First-principles data

Calculations on NiPt5Si3(010) in Amm2, no. 38 (film thickness 5.6 Å) with GGA-PBEsol yield an average nearest-neighbor distance of 2.346 Å, a film thickness (nucleus to nucleus) of 4.107 Å and a minimum distance between any two atoms of 2.316 Å.
With PET-OMAD-S+D3(BJ) (machine-learned potential), we obtain for MoW3S7Te in Cm, no. 8 an average volume per atom of 17 Å³ per atom.
With LDA, we obtain for substitutional Y on the Hf site (Y_Hf) in Hf2CSn MAX phase (25% Y-doped) an electronic density of states near the Fermi level (within about 0.4 eV) of 0.335 states/eV per atom.
Calculations on 2H-ScCuO2 in P63/mmc, no. 194 with GGA-PBEsol yield an average volume per atom of 13 Å³ per atom. Measurements on ScCuO2 (P63/mmc) find a volume of 12.78 Å³/atom (200 K, diffraction).
Calculations on Si13C3 in Pm, no. 6 with GFN1-xTB (tight binding) yield an electronic density of states near the Fermi level (within about 0.4 eV) of 0.100 states/eV per atom.
Calculations on substitutional Ge on the Si site (Ge_Si) (site 1 of 8) in VNbTi2Si8 in Pmm2, no. 25 (6.25% Ge-doped) with RPBE yield an electronic density of states near the Fermi level (within about 0.4 eV) of 0.442 states/eV per atom.
With GGA-PBEsol, we obtain for ZrHf3O8 in P1, no. 1 a density of 9.183 g cm⁻³, an average nearest-neighbor distance of 2.069 Å, a lattice parameter along the a axis of 5.091 Å, a b of 5.172 Å, a c lattice constant of 5.258 Å and a mean separation ⟨d⟩ between hafnium and its 7 closest neighbors of 2.132 Å.
Calculations on substitutional Ti on the Al site (Ti_Al) (site 3 of 4) in Al4BAs5 in Cm, no. 8 (substitution level 1/12) with r²SCAN yield a lattice parameter along the a axis of 6.769 Å, a b of 3.908 Å, a c lattice constant of 16.27 Å, an average distance from the dopant site to its 4 nearest neighbors of 2.480 Å and a volume change per atom of 0.822 %.
Calculations on substitutional O on the C site (O_C) in InZrMgC in P-6m2, no. 187 (substitution level 1/8) with GGA-PBEsol yield a ΔE_sub of -4.2 eV.
With PBEsol+D3, we obtain for the (110) surface of AlSb in F-43m (11.0 Å film) (remark: doubtful: it includes the strain energy of another functional's geometry) a surface energy of 0.8 J/m2.
With GGA-PBEsol, we obtain for Zn4SSe2Te(11-20) in P3m1, no. 156 (film thickness 4.1 Å) (remark: doubtful: it includes the strain energy of another functional's geometry) a surface energy of 0.3 J/m2.
Calculations on TiK2F6 in P-3m1, no. 164 with SevenNet-0 (machine-learned potential) yield an arithmetic mean of the Voigt and Reuss shear moduli of 8.92 GPa, a VRH-averaged elastic modulus E of 24.06 GPa, a stiffness matrix element C11 of 52.31 GPa, a stiffness matrix element C12 of 20.72 GPa, a stiffness matrix element C13 of 14.75 GPa and a stiffness matrix element C33 of 38.60 GPa.